Compound, Symmetry, System, Functional, Remark, Result, lab value
InB5As6, Amm2, under 3 GPa, RPBE, -, D(E) averaged from about 0.4 eV below to about 0.4 eV above EF 0.112 states/eV per atom, -
BaSrPb2O6, P4/mmm, -, DFT-PBE, -, E_f -1.56 eV atom⁻¹, -
InGaAl2Sb4, P1, "P1 chemical order, 50% hetero-pairs", DFT-PBE, -, computed band gap Eg 0.22 eV, -
ordered MoS0.5Se1.5, P-3m1, ε_biax = -1.5% in the (0001) plane, r2SCAN+rVV10, -, computed minimum direct energy gap 1.656 eV, -
TiN, -, [001] axis strained uniaxially by +1.5%, GFN1-xTB (tight binding), without LO-TO splitting, maximum zone-center phonon frequency (no LO-TO splitting) 293 cm⁻¹, -
ordered MoS0.25Se1.75, P3m1, ε_biax = -1.2% in the (0001) plane, GFN1-xTB (tight binding), doubtful: it relaxed to a cell whose proportions differ from the given one's by over 8%, V/N 19.5 A^3/atom, -
WMoS2Se2, P-6m2, "+1% biaxial strain in (0001), no Poisson relaxation", PBE+D3(BJ), -, lowest zone-center optical phonon frequency (negative if imaginary) 30.69 cm⁻¹, -
ordered Sn0.25Si0.75O2, C2, -, DFT-r2SCAN, -, computed minimum direct energy gap 4.198 eV, -
MgZn2SeTe2, Imm2, "-2.4% biaxial strain in (001), no Poisson relaxation", DFT-PBEsol, -, energy relative to the unstrained structure 11.68 meV/atom; ⟨σ∥⟩ (tension positive) -2.880 GPa, -
CuTaO3, R-3c, under 4 GPa, HSE03, -, computed band gap Eg 1.78 eV, "CuTaO3 (R-3c) at ambient pressure: band gap = 2.23 eV (powder, diffuse reflectance)"
NaLiAu2Ge2, Imm2, -, DFT-PBEsol, -, E_f -0.33 eV atom⁻¹, -
W3Re, P4/mmm, -, DFT-r2SCAN, -, D(E) averaged from about 0.2 eV below to about 0.2 eV above EF 0.596 states/eV per atom; average band velocity magnitude at EF 5.748 10⁵ m/s, -
YAlO3, R-3c, "+2% biaxial strain in (0001), no Poisson relaxation", WC, -, computed band gap Eg 4.77 eV, -
GeSb2Te4, -, sheet, DFT-PBEsol, doubtful, ionisation energy 5.03 eV, -
ZnCr2Se4, Fd-3m, -0.8% uniaxial strain along [111], DFT-PBE, -, magnetic moment 0.86 μB per atom, "unstrained ZnCr2Se4 (spinel, Fd-3m): saturation moment per atom = 0.82 μB (in a saturating field, 5 K, magnetometry)"
beta-Ga2O3, C2/m, +3% biaxial strain in the (001) plane, DFT-PBEsol, -, computed minimum direct energy gap 1.780 eV, "unstrained Ga2O3 (β, C2/m): smallest direct gap = 4.9 eV (ARPES)"
Ti4PtNi3Si4, Pm, +2.4% biaxial strain in the (001) plane, CHGNet 0.3.0 (machine-learned potential), -, V/N 13.9 A^3/atom, -
Sb2Te3, -, sheet, DFT-PBE, -, E_vac − E_CBM 4.36 eV, -
TiAu2, I4/mmm, +0.8% biaxial strain in the (001) plane, DFT-PBEsol, -, D(E) averaged from about 0.2 eV below to about 0.2 eV above EF 0.607 states/eV per atom; average band velocity magnitude at EF 1.974 10⁵ m/s; spin polarisation of the electronic states near the Fermi level 33.49 %; maximum spin magnetic moment on a single atom 0.217 μB; energy relative to the unstrained structure 1.640 meV/atom; ⟨σ∥⟩ (tension positive) 2.175 GPa, -
TaWMo2S8, P3m1, -, DFT (LDA), doubtful: it includes the strain energy of another functional's geometry, E_f -1.09 eV atom⁻¹, -
Hf3Si3N8, R3, -, PET-OMat-S (machine-learned potential), -, bulk elastic modulus 162 GPa, -
ScYAl2O6, P-3m1, -, DFT (LDA), -, computed minimum direct energy gap 4.037 eV, -
PbHfO2S, P4/mmm, under 5 GPa, DFT-PBEsol, -, lattice parameter a 4.058 angstrom; lattice parameter c 5.019 angstrom; mass per unit volume 9.035 g/cm³; mean nearest-neighbour distance 2.293 angstrom; shortest O nearest-neighbour distance 2.029 angstrom; longest center-to-vertex distance in the O coordination polyhedron 2.029 angstrom, -
CdZnSSe, P3m1, -, PET-OMat-S (machine-learned potential), -, shear modulus (VRH average) 20.77 GPa; aggregate Young's modulus Y (VRH) 55.02 GPa; elastic stiffness constant C11 76.34 GPa; elastic stiffness constant C12 38.99 GPa; elastic stiffness constant C13 34.67 GPa; elastic stiffness constant C33 104.6 GPa, -
TiRu3Al6, Amm2, -1% biaxial strain in the (010) plane, DFT-PBEsol, -, V/N 13.8 A^3/atom, -
LaAl6, Pm-3m, -, WC, -, lowest zone-center optical phonon frequency (negative if imaginary) -95.22 cm⁻¹, -
LaY3O6, R-3, "R3 chemical order, 12% hetero-pairs", DFT-PBEsol, -, computed band gap Eg 4.10 eV, -
MgCu2SiO4, P-3m1, -, MACE-MPA-0 (machine-learned potential), -, E_f -1.52 eV atom⁻¹, -
KLaSn2O6, P4/mmm, ε_biax = +0.5% in the (110) plane, PET-OMat-S+D3(BJ) (machine-learned potential), -, V/N 13.7 A^3/atom, -
RhNi3CuAl5, P4mm, -, revTPSS, -, computed band gap Eg 0.00 eV, -
Ge2SiN4, Pm, [010] axis strained uniaxially by +1%, DFT (LDA), -, average electron effective mass 0.35 m_e, -
Cd4Hg2SSe5, P3m1, [0001] axis strained uniaxially by -1%, DFT-r2SCAN, -, V/N 28.5 A^3/atom, -